| Compound | Space group | Case | Theory | Remark | Result | observed |
|---|---|---|---|---|---|---|
| GeMg2O6Ti | R3 | biaxial ε∥ = +1.6%, (0001) plane | rigid-ion Morse (force field) | - | V/N 10.5 A^3/atom | - |
| Rh | Fm-3m | P = 7.5 GPa | r2SCAN | - | electronic density of states near the Fermi level (within about 0.2 eV) 1.224 states/eV per atom; mean magnitude of the group velocity on the Fermi surface 6.474 10⁵ m/s | - |
| Nb2TiVO8 | Cmm2 | - | r2SCAN | - | electronic density of states near the Fermi level (within about 0.4 eV) 0.328 states/eV per atom; spin polarisation near the Fermi level 69.65 %; maximum local spin moment 1.784 μB | - |
| MoTe4W | Pm | - | PBE+D3(BJ) | - | V/N 24.5 A^3/atom | - |
| simple cubic Ge | - | - | PBE | - | crystallographic density Dx 6.063 g/cm^3; mean nearest-neighbour (NN) spacing 2.710 Å; a 2.710 Å; mean Ge-site bond distance (CN = 6) 2.710 Å | Ge (cubic, Fd-3m): density 5.323 g/cm³ (298 K) |
| P3Rb3Y2 | R-3m | - | PBEsol | - | computed bandgap energy 0.00 eV | - |
| TaW | Cmmm | - | r2SCAN | - | V/N 16.9 A^3/atom | - |
| Hf2SSe3 | P-3m1 | P-3m1 order with 25% unlike pairs | PBE+D3(BJ) | - | formation energy from the elements -1.43 eV per atom | - |
| FeMoNi | P3m1 | - | PET-OMat-S (machine-learned potential) | - | formation energy from the elements 0.21 eV per atom | - |
| BaO6SrTi2 | P4/mmm | P4/mmm atomic arrangement with 67% mixed pairs | HSEsol | doubtful: it includes the strain energy of another functional's geometry | energy relative to the P4/mmm ordering with 33% unlike pairs 3.982 meV atom⁻¹ | - |
| O6SnSr2Zr | Amm2 | - | PBEsol+U | - | average electron effective mass 0.31 m₀ | - |
| CrNbS4 | P-6m2 | biaxial ε∥ = +1.2%, (0001) plane | r²SCAN+rVV10 | doubtful | computed bandgap energy 0.00 eV | - |
| HfN3NbTi | I4mm | - | PET-OMat-S (machine-learned potential) | - | elastic constant C44 71.15 GPa; Hill-averaged Poisson ratio 0.301; polycrystalline longitudinal sound velocity 6.759 km s⁻¹; transverse wave speed cT in a polycrystalline solid 3.606 km s⁻¹; elastic Debye temperature θD 540.5 K | - |
| C4Ge3Sn7 | R3m | P = 3 GPa | PBEsol | - | computed bandgap energy 0.00 eV | - |
| CsNbO3 | R3m | - | PBEsol | - | average electron effective mass 1.52 m₀ | - |
| Al2BN3 | P3m1 | at 8 GPa | HSE06@PBE | - | computed direct gap Eg,dir 6.267 eV | - |
| HfSi4Ta5Zr2 | Cmm2 | - | MACE-MPA-0 (machine-learned potential) | - | compression modulus 185 GPa | - |
| NiO | - | two-dimensional crystal | HSE06 | doubtful: the run may have ended in a false, metastable or unconverged electronic or spin state | maximum local spin moment 0.918 μB | - |
| AlFeLa2O6 | R-3 | - | PBEsol | - | V/N 10.8 A^3/atom | - |
| YAgCoF6 | P321 | - | r2SCAN | - | net magnetization 0.33 μB/atom | - |
| IrSi8Ti4W3 | Pm | +2% strain applied along the [010] axis | r2SCAN | - | V/N 14.3 A^3/atom | - |
| Pt2SSe3 | P-1 | - | PBE+D3(BJ) | - | crystallographic density Dx 9.491 g/cm^3; mean nearest-neighbour (NN) spacing 2.462 Å; a 4.807 Å; unit cell dimension b 6.446 Å; lattice parameter c 7.444 Å | - |
| γ-HMnO2 | P2_1/c | - | PBEsol | not the ground state | computed bandgap energy 0.00 eV | - |
| Al4AsP3 | Pm | - | PET-MAD-S 1.6+D3(BJ) (machine-learned potential) | - | isotropic shear modulus μ (Hill approximation) 46.38 GPa; aggregate Young's modulus Y (VRH) 116.7 GPa; Hill-averaged Poisson ratio 0.258; Vickers hardness (empirical model) 7.003 GPa; polycrystalline longitudinal sound velocity 7.200 km s⁻¹; transverse wave speed cT in a polycrystalline solid 4.110 km s⁻¹ | - |
| B2 CoFe | - | - | PW91 | - | formation energy from the elements -0.09 eV per atom | - |
| IIn | - | two-dimensional crystal | PW91 | - | E_vac − E_VBM 4.68 eV | - |
| alpha-MnNaO2 | C2/m | - | PBEsol | - | computed bandgap energy 1.32 eV | - |
| B2FeNi | Amm2 | biaxial ε∥ = +1.2%, (001) plane | PBE | - | net magnetization 0.30 μB/atom | - |
| cubic CsPbBr3 | Pm-3m | - | MS2 | doubtful: it includes the strain energy of another functional's geometry | formation energy from the elements -1.40 eV per atom | - |
| ZrTiSn2S8 | - | sheet | PBEsol | - | average electron effective mass 0.98 m₀ | - |
| Cr3Si-type Mo3Si | - | - | SevenNet-l3i5 (machine-learned potential) | - | polycrystalline longitudinal sound velocity 6.445 km s⁻¹; transverse wave speed cT in a polycrystalline solid 2.926 km s⁻¹; elastic Debye temperature θD 399.1 K | Debye temperature 560 K (polycrystal, calorimetric, low-temperature specific heat) |
| InAl4N5 | R-3m | -2.25% biaxial strain in the (0001) plane | LDA (VWN) | - | harmonic mean of the directional hole effective masses 0.667 m₀ | - |